- C$_{22}$H$_{18}$B$_{2}$ (space group #14): r²SCAN+D3(BJ) (remark: doubtful: the cell isn't fully relaxed) V/N 9.0 Å³ per atom; vs expt.: volume = 9.31 Å³/atom (108 K, diffraction)
- Ga$_{2}$Te$_{2}$ClBr (space group #2), P-1 atomic arrangement with 100% mixed pairs: r²SCAN+D3(BJ) E − E(Cm ordering) -0.393 meV atom⁻¹
- Ir$_{2}$Rh$_{4}$Al$_{3}$Ga$_{3}$ (space group #47), under uniaxial strain of +2.4% in the [100] direction, other dimensions fixed: r2SCAN average distance from each atom to its closest neighbor 2.609 Å, smallest first-neighbour distance of aluminum 2.606 Å, d$_{max}$ from Al to its first coordination shell 2.621 Å
- Pb$_{3}$SnTe$_{4}$ (space group #12), +1% (001) biaxial strain, out-of-plane dimension fixed: MS2 (remark: doubtful) hole effective mass (harmonic mean over directions) 0.099 m_0
- MgAuSb (space group F-43m), +2% biaxial strain in the (001) plane: WC average DOS within approximately ±0.2 eV of the Fermi level 0.184 states/eV per atom, ⟨v$_{F}$⟩ 7.019 10⁵ m/s
- Ba$_{2}$UMnO$_{6}$ (space group #225): PET-OMat-S (machine-learned potential) (remark: doubtful: the cell is unstable against strain in DFT) G$_{Hill}$ 52.11 GPa, Hill Young's modulus E$_{H}$ 133.0 GPa, C11 158.7 GPa, C12 69.44 GPa, C44 57.79 GPa, Poisson's ratio (Hill) 0.277
- Pb$_{2}$MoO$_{4}$ (space group #139): r2SCAN V/N 14.4 Å³ per atom
- NiAu3In (space group I4mm), +1% biaxial strain in the (100) plane: r2SCAN V/N 16.9 Å³ per atom
- TiNi$_{3}$ (space group #139): PET-OMat-S (machine-learned potential) (remark: without LO-TO splitting) highest optical phonon frequency at Γ 252 cm^-1
- Sc6BC (space group P2/m), +0.8% biaxial strain in the (001) plane: PBEsol average DOS within approximately ±0.2 eV of the Fermi level 1.196 states/eV per atom, energy relative to the unstrained structure 1.054 meV atom⁻¹, mean in-plane stress (negative in compression) 1.257 GPa
- C$_{4}$H$_{12}$Br$_{4}$FeP (space group #216), under 2 GPa: evGW0@r²SCAN computed band gap E$_{g}$ 5.29 eV
- Ga2SeS (space group P21/m): PBEsol+D3(BJ) (remark: doubtful: it includes the strain energy of another functional's geometry) E − E(P2/m ordering) 3.503 meV atom⁻¹
- MgRh$_{6}$Cu (space group #12): PET-OMat-S (machine-learned potential) (remark: without LO-TO splitting) highest optical phonon frequency at Γ 322 cm^-1
- Ge7Se6Te (space group C2/m), at 1.5 GPa: GAM V/N 25.8 Å³ per atom
- SrCuO2 (space group Cmcm), +2% uniaxial strain along [010]: r²SCAN+rVV10 average DOS within approximately ±0.2 eV of the Fermi level 0.362 states/eV per atom, spin polarisation near the Fermi level -66.33 %, largest on-site spin moment 0.564 Bohr magnetons, energy relative to the unstrained structure 2.181 meV atom⁻¹, uniaxial stress (tension positive) 2.744 GPa
- Sc$_{5}$SiS$_{4}$ (space group #87): PET-OMAD-S (machine-learned potential) K$_{0}$ 98 GPa
- GdPtPO (space group #129): HSE06 average DOS within approximately ±0.2 eV of the Fermi level 0.248 states/eV per atom, spin polarisation near the Fermi level -3.11 %, largest on-site spin moment 6.850 Bohr magnetons
- CaHgPH (space group #166): PBEsol C13 29.85 GPa, C33 84.10 GPa, C44 36.95 GPa, Poisson's ratio (Hill) 0.236, polycrystalline longitudinal elastic wave velocity v$_{l}$ 4.161 km/s, S-wave velocity of the polycrystalline material 2.447 km/s
- W$_{2}$VSnTe$_{8}$ (space group #156): r²SCAN+rVV10 (remark: doubtful) V/N 27.7 Å³ per atom
- TeAsI (space group P3m1): vdW-DF3-opt1 lowest optical-branch frequency at the BZ center (negative for an imaginary mode) 73.27 cm^-1
- Ag2FeSnS4 (space group Fmm2), +2% biaxial strain in the (001) plane, other dimensions held: r2SCAN net spin moment 0.00 Bohr magnetons per atom
- WVO$_{4}$ (space group #109): WC average DOS within approximately ±0.4 eV of the Fermi level 0.405 states/eV per atom
- Ga$_{7}$Bi$_{2}$ (space group #162): PBEsol average DOS within approximately ±0.2 eV of the Fermi level 0.438 states/eV per atom
- WC-type ZrSe (space group #187): PBEsol average DOS within approximately ±0.2 eV of the Fermi level 0.112 states/eV per atom, G$_{Hill}$ 79.91 GPa, Hill Young's modulus E$_{H}$ 199.3 GPa, C11 189.5 GPa, C12 80.54 GPa, C13 102.2 GPa